Calculated properties

Crystal, Space group, Case, Theory, Remark, Result, measured
kotulskite (PdTe), P63/mmc, "Bi substituting for Te, 1 in 16", HSE06, -, density of states N(E) averaged over approximately E_F ± 0.4 eV 0.387 states/eV per atom, -
TaTe₄, "C2/c, No. 15", "Pd-on-Ta substitution (Pd_Ta), 1 in 6", PET-OMAD-S (machine-learned potential), -, substitution energy E_sub 1.56 eV, -
SnCaN₂, "I4̄2d, No. 122", "C-on-N substitution (C_N), 1 in 16", HSE06, -, calculated largest eigenvalue gap in the neighborhood of the Fermi level 1.742 eV; calculated E_LUMO − E_HOMO 1.742 eV; total spin magnetic moment of the cell 1 Bohr magnetons; largest local spin magnetic moment μ_spin 0.557 Bohr magnetons, undoped SnCaN2 (R-3m): band gap 2.3 eV (UV-vis diffuse reflectance)
MoTiZr₂Se₈, "C2/m, No. 12", "2D form, 2 layers", rVV10, -, energy of cleavage 0.48 J/m², -
Zn₂Mg₃, "Immm, No. 71", -, r²SCAN, -, volume 19.1 Å^3/atom, -
Mn₂Sb₂O₇, "Fd3̄m, No. 227", "neutral Sb-on-Mn antisite defect (Sb_Mn), 44-atom cell", LDA, not the ground state, density of states N(E) averaged over approximately E_F ± 0.4 eV 0.063 states/eV per atom; spin polarization around the Fermi energy 12.22 %; total spin magnetic moment of the cell 34.89 Bohr magnetons; largest local spin magnetic moment μ_spin 4.860 Bohr magnetons, -
PtCo₄Fe, "P6/mmm, No. 191", "(101̄0)-oriented surface, 10.4 Å film", HSE06, -, density of states N(E) averaged over approximately E_F ± 0.2 eV 0.307 states/eV per atom; spin polarization around the Fermi energy -31.30 %; largest local spin magnetic moment μ_spin 3.353 Bohr magnetons, -
Au, -, -, r²SCAN, -, volume 17.5 Å^3/atom, "volume 16.88 Å³/atom (293 K, diffraction)"